First-principles data

| Compound | Space group | Case | Method | Remark | Result | experimental value |
|---|---|---|---|---|---|---|
| Sn | P6_3/mmc | - | PET-OMAD-S (machine-learned potential) | - | c44 15.49 GPa; Poisson's ratio (Voigt–Reuss–Hill average) 0.316; Vickers hardness (empirical model) 2.616 GPa; longitudinal wave speed c_L in a polycrystal 3.373 km/s; speed of sound (shear waves, polycrystal) 1.749 km/s; elastic Debye temperature θ_D 178.5 K | Sn (I41/amd): longitudinal speed of sound = 3.3 km/s (isotropic), transverse speed of sound = 1.67 km/s (polycrystal, 295 K); Sn (beta (white tin), I41/amd): Poisson's ratio = 0.33; Sn (phase not stated): microindentation hardness = 7.1 kgf/mm² (projected-area hardness from both Knoop diagonals, 0.98 N load, high-purity metal, Knoop indenter), Debye temperature = 200 K (low-temperature limit) |
| SbTe | P63/mmc | - | PBE+D2 | - | cell volume per atom 38 Å^3/atom | - |
| VAlSe4 | I-4 | -2.4% equibiaxial strain in (001) | PBEsol | - | lattice strain Δd/d_0 of the (001) planes 1.936 % | - |
| Cu5In3O4 | C2/m | - | PBEsol | - | DOS within ~0.4 eV of E_F 0.244 states/eV per atom | - |
| W2CrCN2 | Amm2 | under uniaxial strain of +1% in the [100] direction | PBEsol | - | a 2.789 Å; length of lattice vector b 2.823 Å; length of lattice vector c 14.54 Å; D_calc 13.33 g/cc; mean nearest-neighbour distance 2.130 Å; minimum first-shell distance around C 2.165 Å | - |
| Sn3Sr | Pm-3m | - | PBE | - | cell volume per atom 29 Å^3/atom | - |
| SnAg4Mg | F-43m | - | MACE-MPA-0 (machine-learned potential) | - | formation energy per atom 0.0 eV atom⁻¹ | - |
| NbCl2Br2 | Cm | under an applied pressure of 3 GPa | PET-OMat-S+D3(BJ) (machine-learned potential) | - | cell volume per atom 24 Å^3/atom | - |
| W2CoNi | P4/mmm | - | revPBE | not the ground state; doubtful | average Fermi velocity 2.860 10⁵ m/s | - |
| SnSi3 | Pmma | - | SevenNet-0 (machine-learned potential) | - | cell volume per atom 23 Å^3/atom | - |
| CrW7 | C2/m | - | GFN1-xTB (tight binding) | - | cell volume per atom 16 Å^3/atom | - |
| ZnMg3O4 | R-3m | -0.75% equibiaxial strain in (10-10) | PBE+rVV10L | - | theoretical band gap 3.4 eV | - |
| TiRbSSe | Pmm2 | - | PBE | - | cell volume per atom 32 Å^3/atom | - |
| Cd3S2Te | C2/m | +0.75% shear strain between [010] and [100] | MACE-MPA-0 (machine-learned potential) | - | strain energy -0.085 meV atom⁻¹; tangential stress 0.126 GPa | - |
| S | P3_121 | - | RPBE+D3 | doubtful: it relaxed to a cell whose proportions differ from the given one's by over 8%; without LO-TO splitting | maximum zone-center phonon frequency (no LO-TO splitting) 476 cm⁻¹ | S (orthorhombic (rhombic), Fddd): highest zone-centre phonon = 473 cm⁻¹ (polycrystal, 300 K, Raman-active Ag internal mode, Raman scattering) |
| MgPbF4 | Pmn2_1 | - | PET-MAD-S 1.6 (machine-learned potential) | without LO-TO splitting | maximum zone-center phonon frequency (no LO-TO splitting) 492 cm⁻¹ | - |